Calculated properties

Formula & Space group & System & Theory & Atomic volume [Å^3/atom] & measured \\
\hline
B4CoFe2Mn & #6 & - & PET-OMat-S (machine-learned potential) & 8.0 & - \\
Co4KNaSe4 & #12 & - & PBE & 19.2 & - \\
Na2H3CO4F & P21/m & +1% biaxial strain in the (010) plane & SevenNet-0 (machine-learned potential) & 10.5 & - \\
C4GeHf2Si3 & #160 & +3% (0001) biaxial strain & rev-vdW-DF2 & 14.3 & - \\
Pt3S2Se4 & #164 & uniaxial [11-20] strain of +1.5% & PBE+D3(BJ) & 19.0 & - \\
Fe3Ni5Pt8 & #38 & - & PET-OMat-S (machine-learned potential) & 13.2 & - \\
ordered ZnSe0.5Te0.5 & #156 & +1% (10-10) biaxial strain & PBE & 26.9 & - \\
h-boron nitride & - & - & LDA & 8.5 & volume 9.04 Å³/atom (diffraction) \\
LuO8Si2Ta & #82 & +2.4% (001) biaxial strain & PBE & 10.2 & - \\
InGa4AlSb6 & Cm & - & PBE & 31.1 & - \\
InBSeF4 & F-43m & - & r²SCAN & 13.5 & - \\
Li4Tl2CTe & R-3m & - & PBE & 19.8 & - \\
Ga7N8Y & #65 & - & PBEsol & 10.1 & - \\
CaAgAs & P63/mmc & +1% uniaxial strain along [11-20] & r²SCAN & 22.5 & unstrained CaAgAs (P-62m): volume 21.32 Å³/atom (diffraction) \\
anatase hafnium oxide & #141 & -1% (001) biaxial strain & MACE-MPA-0+D3(BJ) (machine-learned potential) & 13.9 & unstrained HfO2 (P21/c): volume 11.53 Å³/atom (diffraction) \\
ordered Mg0.5Cd0.5Te & #115 & - & SevenNet-l3i5 (machine-learned potential) & 35.4 & - \\